DFT results

PBE run on monoclinic CuBr2Cl4 (C2/m) finished: average volume per atom = 42.6 A^3/atom
r2SCAN+U run on Sr2NiWO6 (P2) finished: average volume per atom = 14.7 A^3/atom; vs measured: Sr2NiWO6 (I4/m): volume = 12.22 Å³/atom (diffraction)
r²SCAN run on V2O5 (P-3m1) finished: average volume per atom = 19.2 A^3/atom; vs measured: V2O5 (Pmmn): volume = 12.91 Å³/atom (diffraction)
r2SCAN+rVV10 run on tetragonal Cs2AuCl (P4/mmm) finished: average volume per atom = 35.5 A^3/atom
r2SCAN+rVV10 run on cubic CsPdI3 (Pm-3m) finished: average volume per atom = 35.2 A^3/atom
r²SCAN run on monoclinic Co4NiPt (P21/m) finished: average volume per atom = 11.6 A^3/atom
r²SCAN run on tetragonal KCrSe2 (I-42d) finished: average volume per atom = 28.3 A^3/atom
PBE run on ErIr2Si (I41/amd), no spin finished: average volume per atom = 17.9 A^3/atom
r2SCAN+U run on monoclinic La2CoSnO6 (P21/c) finished: average volume per atom = 13.1 A^3/atom
r²SCAN run on monoclinic AgHgSCl (P21/m) finished: average volume per atom = 26.6 A^3/atom
r²SCAN run on trigonal Tl2TeO6 (P312) finished: average volume per atom = 13.4 A^3/atom
r2SCAN+rVV10 run on Ti6Os2Zn (Fmmm) finished: average volume per atom = 15.3 A^3/atom
r2SCAN+rVV10 run on monoclinic Ba2(C2O4)F2 (C2/m) finished: average volume per atom = 16.2 A^3/atom
r2SCAN+rVV10 run on monoclinic Na2ZrGeSe4 (P2/m) finished: average volume per atom = 23.2 A^3/atom
r²SCAN run on Pr6Fe13Cu (I4/mcm) finished: average volume per atom = 18.9 A^3/atom
r2SCAN+rVV10 run on monoclinic TcCo3P2 (P21/m) finished: average volume per atom = 11.1 A^3/atom
r2SCAN+rVV10 run on orthorhombic TaNiAl (Cmcm), no spin finished: average volume per atom = 13.7 A^3/atom
r2SCAN+rVV10 run on tetragonal europium(II) sulfate (I-4) finished: average volume per atom = 12.3 A^3/atom
r2SCAN+rVV10 run on triclinic Pb2AuI7 (P-1) finished: average volume per atom = 38.4 A^3/atom
PBE run on rhombohedral bismuth oxyfluoride (R-3m) finished: average volume per atom = 16.1 A^3/atom; vs measured: BiOF (P4/nmm): volume = 14.57 Å³/atom (diffraction)
r²SCAN run on tetragonal BaSiN2 (I-42d) finished: average volume per atom = 14.4 A^3/atom; vs measured: BaSiN2 (Cmce): volume = 15.09 Å³/atom (150 K, diffraction)
r²SCAN run on tetragonal Mn2FeSi (I-4m2) finished: average volume per atom = 11.9 A^3/atom
r²SCAN run on Li3BO3 (R3m) finished: average volume per atom = 8.7 A^3/atom; vs measured: Li3BO3 (P21/c): volume = 8.74 Å³/atom (diffraction)
HSE06+D3 run on tetragonal CsLa2Cl5 (I4/mcm) finished: average volume per atom = 28.2 A^3/atom
r²SCAN run on LaIr2P (P4/nmm) finished: average volume per atom = 19.7 A^3/atom
r²SCAN run on Rb2Ba9O9 (I4/mmm) finished: average volume per atom = 26.1 A^3/atom
LAK run on tetragonal Li4BeP2 (P-4m2) finished: average volume per atom = 12.7 A^3/atom
r2SCANh run on orthorhombic Ra2SiS4 (Pnma) finished: average volume per atom = 30.2 A^3/atom
PBE run on monoclinic AlCrO2 (P2/c) finished: average volume per atom = 10.5 A^3/atom
PBE run on rhombohedral thallium(I) orthovanadate (R3m) finished: average volume per atom = 21.1 A^3/atom
PBE run on tetragonal NaCaBi (P4/nmm) finished: average volume per atom = 36.8 A^3/atom
r2SCAN+rVV10 run on trigonal Y2C6Te3 (P-3m1) finished: average volume per atom = 20.8 A^3/atom